Calculated properties

DFT-LDA predicts that Zn₃HgS₂Se₂ (P3m1, No. 156) (remark: without LO-TO splitting) has a top optical phonon of 343 cm-1. PET-OMAD-S+D3(BJ) (machine-learned potential) gives CuAu-ordered GaSb₀.₅As₀.₅ (ε_biax = +0.75% in the (100) plane) an energy relative to the unstrained cell of 1.073 meV/atom and a mean in-plane stress, positive in tension of 0.925 GPa. DFT (PBEsol) predicts that NiAs-type manganese selenide (ε_[11̄00] = -1%, uniaxial) has a net moment of 0.0 μB/atom. EAM (force field) predicts that C16 Zr2Ni (I4/mcm) (+3% biaxial strain in the (100) plane) has an energy relative to the unstrained cell of 8.140 meV/atom and a mean in-plane stress, positive in tension of 2.458 GPa. GLLB-SC predicts that Bi4Ti3O12 (C2/m) (at 12 GPa) has a mean electron mass of 0.76 m_e. r2SCAN meta-GGA predicts that Pd₃CoGe₂Si₂ (Pm, No. 6) (at p = 3 GPa) has a density of states within about 0.2 eV of the Fermi level of 0.275 states/eV per atom. r2SCAN meta-GGA gives AlGa₂Sb₃ (Cm, No. 8) (atomic ordering with Imm2 symmetry) a density of 5.060 g/cm³ and a mean distance to the nearest neighbour of 2.659 Å. DFT (PBEsol) predicts that Cu₂Ni (Fm3̄m, No. 225) has a volume of 13 Å³/atom. DFT (PBE) gives a two-dimensional structure of AsSbSeTe₂ (under an in-plane biaxial strain of +3%) an energy relative to the unstrained cell of 13.23 meV/atom and a mean in-plane stress, positive in tension of 2.379 N/m. PBE+D3(BJ) predicts that sulfur (S) (P3₂21, No. 154) (ε_[11̄00] = +1.5%, uniaxial) has a volume of 24 Å³/atom. Experimentally, unstrained S (Fddd) has a volume of 25.52 Å³/atom (diffraction). r2SCAN meta-GGA predicts that MnP-type palladium monosilicide (Pnma, No. 62) (remark: doubtful: it includes the strain energy of another functional's geometry) has an energy of formation of -0.5 eV/atom. In experiments on it, the formation enthalpy is -57.7 kJ/mol (298 K). WC gives CsCl-type HgLa (Pm3̄m, No. 221) (ε_biax = +3% in the (001) plane) a density of states within about 0.2 eV of the Fermi level of 1.394 states/eV per atom and a mean Fermi velocity of 3.336 10⁵ m/s. DFT (PBEsol) gives ordered Sn₀.₅₆₂₅Si₀.₄₃₇₅ (Cmm2, No. 35) (ε_biax = -1.6% in the (001) plane) a lattice constant a of 8.403 Å, a lattice constant b of 8.405 Å, a lattice constant c of 12.31 Å, a density of 4.833 g/cm³, a mean distance to the nearest neighbour of 2.546 Å and a shortest distance from Sn to its first shell of neighbours of 2.565 Å. PBE+D3(BJ) predicts that Hf₃SSe₅ (P3m1, No. 156) (remark: doubtful: the gap is so narrow that the bands may be inverted) has a hole mass (harmonic mean over directions) of 0.252 m_e. r²SCAN+D3(BJ) gives sulvanite-type Cu3TaSe4 (P-43m) a hole mass (harmonic mean over directions) of 0.623 m_e. HSE06 hybrid DFT predicts that Nb₂CaSrO₆ (Fm3̄m, No. 225) has a computed band gap of 0.0 eV. DFT (PBEsol) predicts that FeMnAs (P4/nmm, No. 129) has an energy of formation of -0.2 eV/atom. B3LYP predicts that In3Ga2P3As2 (R3m) (at 4 GPa) has a computed band gap of 1.4 eV. DFT-LDA predicts that dhcp Al (P63/mmc) (at 6 GPa) has a volume of 15 Å³/atom. In the lab, Al (Fm-3m) at ambient pressure shows a volume of 16.41 Å³/atom (diffraction). PET-MAD-S 1.6 (machine-learned potential) gives AgNaClI (P4/mmm, No. 123) an energy of formation of -1.2 eV/atom. MACE-MPA-0 (machine-learned potential) predicts that SnRuSr₂O₆ (I4/m, No. 87) (ε_biax = -1% in the (100) plane) (remark: not the ground state) has an energy relative to the unstrained cell of 2.002 meV/atom and a mean in-plane stress, positive in tension of -2.451 GPa. r2SCAN meta-GGA predicts that NaCl-type lanthanum arsenide (remark: doubtful) has a density of states within about 0.2 eV of the Fermi level of 0.047 states/eV per atom. r2SCAN meta-GGA predicts that Al₅GaP₆ (Cm, No. 8) has a volume of 20 Å³/atom. DFT (PBE) gives NbHfN₂ (P6̄m2, No. 187) an energy of formation of -1.4 eV/atom. Tersoff (force field) gives ordered Ge₀.₁₂₅Si₀.₈₇₅ (P4̄m2, No. 115) (ε_biax = -2% in the (001) plane) (remark: without LO-TO splitting) a top optical phonon of 544 cm-1. r2SCAN meta-GGA predicts that InP3O9 (Cc) (-0.5% biaxial strain in the (001) plane) has a longest distance from O to its first shell of neighbours of 1.593 Å and a strain normal to the (001) plane of 0.352 %. GFN1-xTB (tight binding) predicts that hexagonal boron nitride (ε_[112̄0] = +2%, uniaxial) has an energy relative to the unstrained cell of 8.569 meV/atom and a uniaxial stress, positive in tension of 14.78 GPa. DFT (PBEsol) predicts that Ti₂SnBa₃O₉ (P4/mmm, No. 123) (at p = 16 GPa) has a computed band gap of 1.9 eV. PET-OMat-S (machine-learned potential) gives RuSi (P213) (on the lattice of CoSi) a bulk modulus of 514 GPa. DFT (PBEsol) predicts that platinum silicide (PtSi) (F4̄3m, No. 216) has an energy of formation of -0.4 eV/atom. In experiments on PtSi (Pnma), the formation enthalpy is -0.62 eV/atom (298.15 K). r²SCAN+D3(BJ) predicts that HfZrSe2Te2 (P-3m1) (+3% biaxial strain in the (0001) plane, other dimensions held) has a mean distance to the nearest neighbour of 2.809 Å, a shortest distance from Te to its first shell of neighbours of 2.882 Å and a longest distance from Te to its first shell of neighbours of 2.882 Å. DFT (PBE) gives vanadium pentasulfide (V₂S₅) (Pmmn, No. 59) (at p = 1.5 GPa) a volume of 24 Å³/atom.